Calculated properties

When Sn$_{2}$Ag$_{3}$Ni$_{3}$ [No. 6] (biaxially strained by +1.2% in the (001) plane) is calculated with PBE, the a is 5.432 Å, the unit-cell edge length b is 4.449 Å, the lattice constant c is 5.477 Å, the ρ$_{calc}$ is 9.264 g cm⁻³, the ⟨d$_{NN}$⟩ is 2.632 Å and the shortest Ni–neighbor distance in the first coordination shell is 2.549 Å. When PbVO3 [P4mm] is calculated with PBEsol, the a is 3.751 Å, the lattice constant c is 4.741 Å, the ρ$_{calc}$ is 7.621 g cm⁻³ and the ⟨d$_{NN}$⟩ is 1.929 Å. When it is measured, a = 3.8, c = 4.67 Å (layered tetragonal perovskite, powder, diffraction).